{"formula": "antifluorite diberyllium boride", "expt.": "shear modulus 130 GPa (ceramic, contains BeO and BeB2 impurities, some porosity)", "xc": "PBE+D3", "isotropic shear modulus [GPa]": 119, "isotropic Young's modulus [GPa]": 285, "isotropic Poisson's ratio": 0.195, "elastic constant C11 [GPa]": 277, "elastic constant C12 [GPa]": 95.5, "elastic constant C13 [GPa]": 95.5}
{"formula": "monoclinic copper germanium sulfide", "xc": "r2SCANh", "bulk modulus [GPa]": 82}
{"formula": "rocksalt rubidium chloride", "expt.": "zone-centre LO phonon 173 cm⁻¹ (NaCl structure, 80 K, inelastic neutron scattering)", "xc": "HSE06", "highest phonon at Γ with LO-TO splitting [cm⁻¹]": 166, "LO phonon at Γ [cm⁻¹]": 166}
{"formula": "Pr2Te4O11", "sg": "#15", "expt.": "volume 15.30 Å³/atom (diffraction)", "xc": "r2SCAN+D4", "volume [Å³ per atom]": 15.4}